Computed values

r2SCAN+rVV10 gives cubic Ag(111) on cubic K2Te(111) (remark: this method failed a lab check: work of separation) a work per unit area to separate the interface into two free surfaces of 0.457 J m-2.
r2SCAN+rVV10 with HSE06 band edges predicts that a hexagonal YSi2(10-10)/cubic CaS(100) Schottky contact (remark: this method failed a lab check: a barrier's change between two metals on one substrate) has an n-type SBH of 0.928 eV and a p-type SBH of 2.47 eV.
r2SCAN+rVV10 predicts that VTaC (P3m1) (partner: Al(001)) has an adhesion energy per unit area on Al(001) calculated with r2SCAN+rVV10 of 3.46 J m-2 and a ratio of work of adhesion to work of cohesion for the interface with Al(001) (DFT, r2SCAN+rVV10) of 1.41.
r2SCAN+rVV10 with HSE06 band edges predicts that a cubic ScSb(100)/cubic MgO(100) Schottky contact (remark: this method failed a lab check: a barrier's change between two metals on one substrate) has an n-type SBH of 2.60 eV and a p-type SBH of 4.09 eV.
r2SCAN+rVV10 gives hexagonal MoTe2(0001) on monoclinic V2O5(001) a work per unit area to separate the interface into two free surfaces of 0.347 J m-2, a shortest film–substrate distance of 3.20 Å and an interfacial dipole of -2.46 eV.
PBEsol predicts that Ga6Mo3Nb5Lu4C6 (Cm) has a ΔH_f of -0.52 eV per atom.
r2SCAN+rVV10 gives hexagonal Tc(10-11) on rhombohedral InF3(10-14) a shortest film–substrate distance of 2.02 Å and an interfacial dipole of -1.96 eV.
r2SCAN+rVV10 with HSE06 band edges predicts that monolayer ZrNCl on Ti(0001) (remark: the sheet didn't stay whole; this method failed a lab check: a barrier's change between two contacts, against spectra) has an n-type SBH of -0.327 eV and a p-type SBH of 3.21 eV.
r2SCAN with HSE06 band edges predicts that V/a-ZrO2 (remark: a learned potential made the glass; doubtful) has a p-type SBH of 4.03 eV.
r2SCAN+rVV10 predicts that cubic ScS(100) on cubic RuAl(100) has a work per unit area to separate the interface into two free surfaces of 3.42 J m-2, a shortest film–substrate distance of 2.29 Å and a contact potential across the interface of -1.88 eV.
HSE06 with spin–orbit coupling predicts that Al0.625In0.375As/Ga0.8125In0.1875Sb grown on In0.75Al0.25As(110) has a CBO (Ga0.8125In0.1875Sb − Al0.625In0.375As) of 0.207 eV, a VBO (Al0.625In0.375As − Ga0.8125In0.1875Sb) of -1.07 eV, a calculated band gap E_g of Al0.625In0.375As of 1.25 eV and a calculated band gap E_g of Ga0.8125In0.1875Sb of 0.382 eV.
r2SCAN+rVV10 gives cubic Au(111) on monoclinic Y2MoO6(110) a shortest film–substrate distance of 2.24 Å and an interfacial dipole of 0.161 eV.
r2SCAN+rVV10 gives La5Si3Br (P63/mcm) a calculated band gap E_g of 0.00 eV.
r2SCAN+rVV10 predicts that Fm-3m MgO(100) on I-4 ZnIn2Se4(100) has a work per unit area to separate the interface into two free surfaces of 0.190 J m-2, a shortest film–substrate distance of 2.97 Å and an interfacial dipole of 0.0905 eV.
r2SCAN+rVV10 predicts that the HfS2/SiH vdW heterojunction has a binding energy E_b of 8.70 meV Å⁻², a separation between the two sheets of 2.65 Å and an interfacial dipole of 0.0229 eV.
r²SCAN gives the (110) surface of Zr3P (Pnma) an E_vac − E_F of 3.76 eV.
r2SCAN+rVV10 with HSE06 band edges predicts that Fm-3m Cu(110) on R-3 ZnSnF6(01-12) (remark: this method failed a lab check: a barrier's change between two metals on one substrate) has an n-type SBH of 0.151 eV and a p-type SBH of 6.17 eV.
r2SCAN+rVV10 predicts that P-3m1 ZrS2(0001) on Fm-3m ZrO2(111) has a work per unit area to separate the interface into two free surfaces of 0.442 J m-2, a shortest film–substrate distance of 3.27 Å and an interfacial dipole of -0.611 eV.
r2SCAN+rVV10 gives Fm-3m BaO(100) on P42/mnm SnO2(100) a work per unit area to separate the interface into two free surfaces of 0.645 J m-2, a shortest film–substrate distance of 2.86 Å and an interfacial dipole of -2.53 eV.
r2SCAN+rVV10 with HSE06 band edges predicts that orthorhombic CdP2(100) with a cubic ZnS(110) overlayer has a VBO (ZnS − CdP2) of -0.959 eV and a CBO (ZnS − CdP2) of 0.328 eV.
HSE06 with spin–orbit coupling gives AlAs0.0625P0.9375/ZnS0.5Te0.5 on GaAs0.8125P0.1875(110) a VBO (AlAs0.0625P0.9375 − ZnS0.5Te0.5) of -0.357 eV, a calculated band gap E_g of AlAs0.0625P0.9375 of 2.06 eV and a calculated band gap E_g of ZnS0.5Te0.5 of 2.21 eV.
r2SCAN+rVV10 gives Pm-3m HoRh(110) on F-43m CdTe(110) (remark: this method failed a lab check: work of separation) a work per unit area to separate the interface into two free surfaces of 1.58 J m-2.
r2SCAN+rVV10 with HSE06 band edges predicts that orthorhombic BaMgF4(010) with a cubic MgAl2O4(110) overlayer has a VBO (MgAl2O4 − BaMgF4) of 2.94 eV and a CBO (MgAl2O4 − BaMgF4) of 0.746 eV.
r²SCAN gives BaMg/a-SiO2 (remark: a learned potential made the glass) an effective gate work function φ_m,eff of 2.75 eV and a work function Φ of the detached electrode of 2.29 eV.
r²SCAN predicts that orthorhombic PbSrO3 has a mean atomic volume of 14.8 Å^3/atom. Measurements on it find a volume of 14.54 Å³/atom (diffraction).
r2SCAN+rVV10 with HSE06 band edges gives cubic Na3OCl(100) with a cubic NaI(100) overlayer a VBO (NaI − Na3OCl) of -0.209 eV and a CBO (NaI − Na3OCl) of 0.599 eV.
r2SCAN+rVV10 gives cubic ZrN(100) on cubic CaO(100), coincidence cell 2 (remark: this method failed a lab check: work of separation) a work per unit area to separate the interface into two free surfaces of 0.671 J m-2.
r2SCAN+rVV10 gives cubic SrF2(111) on cubic Rb2TeCl6(111) a work per unit area to separate the interface into two free surfaces of 0.350 J m-2, a shortest film–substrate distance of 2.65 Å and an interfacial dipole of 0.512 eV.
r²SCAN gives a (211)-oriented surface of Pt2Er (Fd-3m) a γ_surf of 1.70 J m-2.
r2SCAN with hybrid band edges predicts that amorphous Sr2Y2O5 on 4H-SiC (remark: a learned potential made the glass) has a valence-edge offset (barrier for holes) of 2.11 eV.
r2SCAN+rVV10 with HSE06 band edges gives cubic C(110) with a trigonal AlPO4(10-10) overlayer, coincidence cell 2 a VBO (AlPO4 − C) of -3.27 eV.
r2SCAN+rVV10 with HSE06 band edges predicts that P4/mbm Mo3B2(201) on R-3m B6P(10-11) (remark: this method failed a lab check: a barrier's change between two metals on one substrate) has an n-type SBH of 1.47 eV and a p-type SBH of 1.73 eV.